SevenNet-l3i5 (machine-learned potential) predicts that La5Ta2O12 (C2/m) has a bulk modulus B of 135 GPa.
MACE-MPA-0 (machine-learned potential) predicts that Rh3Pd2PtO6 (C2/m) has a bulk modulus B of 130 GPa.
DFT-r2SCAN gives intermetallic NiCu2In (P4/mmm, no. 123) a bulk modulus B of 146 GPa.
PET-OMAD-S (machine-learned potential) gives Zn7S2Se3Te2 (R3m, no. 160) a bulk modulus B of 60 GPa.
PET-MAD-S 1.6+D3(BJ) (machine-learned potential) predicts that Al4N3P (Cm, no. 8) has a bulk modulus B of 160 GPa.
DFT-PBEsol gives intermetallic ZnAg5 (P4/mmm, no. 123) a bulk modulus B of 117 GPa.
DFT-HSE06 predicts that InAl2AsP2 (P3m1) has a bulk modulus B of 78 GPa.
HISS gives intermetallic ScPt2Zn3 (P6/mmm, no. 191) a bulk modulus B of 144 GPa.
DFT-PBEsol predicts that Mg2Hg4Se5S (Cm, no. 8) has a bulk modulus B of 51 GPa.
When CdN6 (Pbca) is measured, the bulk modulus is 29 GPa. PET-MAD-S 1.6 (machine-learned potential) gives CdN6 (cadmium nitride) (C2, no. 5) (remark: doubtful: the cell is unstable against strain in DFT) a bulk modulus B of 17 GPa.
As measured, FeSi (P213) has a bulk modulus of 168 GPa (B20 cubic, 300 K, high-pressure powder XRD). DFT-r2SCAN gives ε-FeSi (P213) a bulk modulus B of 245 GPa.
PET-OMAD-S (machine-learned potential) predicts that Ti2NiPtGe2 (titanium nickel platinum germanide) (P-4m2, no. 115) has a bulk modulus B of 152 GPa.
DFT (LDA) gives AgHg2InTe2Se2 (Fmm2) a bulk modulus B of 52 GPa.
PET-OMat-S (machine-learned potential) predicts that Hf2MoC3 (hafnium molybdenum carbide) (P-3m1, no. 164) has a bulk modulus B of 268 GPa.
DFT-PBEsol gives Sc3InGaN5 (R3m) a bulk modulus B of 208 GPa.
PET-OMat-S (machine-learned potential) gives Ag2Pb2Se3 (silver lead selenide) (C2/m, no. 12) a bulk modulus B of 25 GPa.